First-principles data

DFT-PBE gives Zn3SeTe2 (space group F222, No. 22) a unit cell dimension a of 6.040 angstrom, a unit-cell edge length b of 6.045 angstrom, a unit-cell edge length c of 18.06 angstrom, a calculated density of 5.341 g/cc, a ⟨d_NN⟩ of 2.594 angstrom and a Se–neighbour distance averaged over the 4 closest atoms of 2.534 angstrom.

DFT-PBE predicts that MnP-type vanadium monoarsenide has a unit cell dimension a of 5.863 angstrom, a unit-cell edge length b of 3.339 angstrom, a unit-cell edge length c of 6.269 angstrom, a calculated density of 6.812 g/cc, a ⟨d_NN⟩ of 2.434 angstrom and a shortest interatomic distance of 2.434 angstrom. Measurements on it find a = 5.85, b = 3.366, c = 6.289 Å (powder X-ray diffraction, on the paper's own axes) and a density of 6.28 g/cm³.